First-principles data

| crystal | space group | case | theory | result | expt. |
|---|---|---|---|---|---|
| C4H10Cl2FeN2 | C2/c | - | r2SCAN+rVV10 | elastic modulus c44 12.6 GPa; elastic modulus c55 19.3 GPa; elastic modulus c66 11.2 GPa; elastic modulus c15 6.6 GPa; elastic modulus c25 6.7 GPa; elastic modulus c35 9.1 GPa | - |
| Ti2NiRu | P4/mmm | 99Ru Mössbauer spectrum | DFT-r2SCAN | ruthenium isomer shift referenced to metallic ruthenium 0.20 mm/s; eQV_zz(Ru) -0.15 mm/s; main component V_zz of the EFG tensor at Ru -1.95 ×10²¹ V/m²; Ru quadrupolar asymmetry parameter η_Q 0.15 | - |
| CaSF | I4/mmm | - | DFT-r2SCAN | energy offset between the first and second valence bands 0.00 eV | - |
| WMn2B | Cmcm | - | DFT-r2SCAN | elastic modulus c44 176 GPa; elastic modulus c55 211 GPa; elastic modulus c66 225 GPa | - |
| C7H11ClCuN2O | P-1 | - | r2SCAN+rVV10 | main component V_zz of the EFG tensor at Cu -5.47 ×10²¹ V/m²; Cu quadrupolar asymmetry parameter η_Q 0.15; magnitude of e²qQ/h at the Cu site 29.1 MHz; highest pure quadrupole resonance frequency of copper 14.6 MHz; main component V_zz of the EFG tensor at O -14.7 ×10²¹ V/m²; O quadrupolar asymmetry parameter η_Q 0.77 | - |
| CaMgIr4 | F-43m | - | DFT-r2SCAN | electron occupation of the 5d subshell per iridium atom 8.1; occupied Ir 5d band center relative to the Fermi level -2.94 eV | - |
| Au2PbP2 | Cmcm | - | DFT-r2SCAN | volume 21.2 A^3/atom | volume = 20.64 Å³/atom (diffraction) |
| LaIrSbO | P4/nmm | - | DFT-r2SCAN | bulk modulus K 94 GPa | - |
| MgScSe2 | R-3m | - | DFT-r2SCAN | formation energy per atom -1.56 eV per atom | - |
| T′-samarium cuprate | - | - | DFT-r2SCAN | elastic modulus c11 287 GPa; elastic modulus c12 168 GPa; elastic modulus c13 67.9 GPa; elastic modulus c33 254 GPa; elastic modulus c44 41.5 GPa; elastic modulus c66 138 GPa | - |
| TiRhIr2 | P4/mmm | - | DFT-r2SCAN | absorptive part of the interband relative permittivity at 0.5 eV 40; absorptive part of the interband relative permittivity at 0.75 eV 27; absorptive part of the interband relative permittivity at 1 eV 45; absorptive part of the interband relative permittivity at 1.25 eV 40; absorptive part of the interband relative permittivity at 1.5 eV 26; absorptive part of the interband relative permittivity at 2 eV 41 | - |
| BaSrZn2Si2 | P-3m1 | - | DFT-r2SCAN | NN Zn–Si separation 2.49 Å; NN Sr–Zn separation 3.35 Å; NN Ba–Si separation 3.50 Å | - |
| Ta8Mn | I4/mmm | - | DFT-r2SCAN | net magnetization 0.20 μB/atom | - |
| Sc2WRu5Si2 | P4/mbm | - | DFT-r2SCAN | mean Bader effective charge Q_B of Sc 1.65 e; mean Bader effective charge Q_B of W 0.78 e; mean Bader effective charge Q_B of Ru -1.05 e; mean Bader effective charge Q_B of Si 0.58 e | - |
| Rb2TeS | Pnma | - | r2SCAN+rVV10 | main component V_zz of the EFG tensor at Rb -3.32 ×10²¹ V/m²; Rb quadrupolar asymmetry parameter η_Q 0.98; magnitude of e²qQ/h at the Rb site 10.7 MHz; highest pure quadrupole resonance frequency of rubidium 6.15 MHz; main component V_zz of the EFG tensor at Te 102 ×10²¹ V/m²; Te quadrupolar asymmetry parameter η_Q 0.00 | - |
| RbLaCu2F8 | I422 | - | r2SCAN+U | volume 15.5 A^3/atom | - |
| Zn2GaAsO6 | C2/c | - | DFT-r2SCAN | energy offset between the first and second valence bands 0.00 eV | - |
| TiV2 | P6_3/mmc | - | DFT-r2SCAN | absorptive part of the interband relative permittivity at 3 eV 21; absorptive part of the interband relative permittivity at 5 eV 7.9 | - |
| Hf2PS2 | R-3m | - | r2SCAN+rVV10 | electron occupation of the 5d subshell per hafnium atom 2.9; electron occupation of the 3p subshell per phosphorus atom 3.9; occupied P 3p band center relative to the Fermi level -4.50 eV; electron occupation of the 3p subshell per sulfur atom 4.5; occupied S 3p band center relative to the Fermi level -3.74 eV | - |
| RbMnPuO6 | P312 | - | r2SCAN+U | NN Mn–O separation 1.91 Å; NN Pu–O separation 2.00 Å; NN Rb–O separation 2.87 Å | - |
| K2AgZnCl5 | Cmc21 | - | r2SCAN+rVV10 shifted to the HSE06 gap | real part of the refractive index for E ∥ a at 589 nm 1.76; n (E ∥ b, λ = 589 nm) 1.74; real part of the refractive index for E ∥ c at 589 nm 1.74 | - |
| V4NiGeC2 | P-6m2 | - | DFT-r2SCAN | volume 11.2 A^3/atom | - |
| KTcCl3 | C2/c | - | r2SCAN+rVV10 | hull distance 57 meV atom⁻¹; cohesive energy E_c 3.79 eV per atom; D_calc 3.29 g/cc | - |
| V2WRu | Fm-3m | - | DFT-r2SCAN | real relative permittivity (n² − k²) at 633 nm 2.7; imaginary part of the dielectric function at 633 nm 35 | - |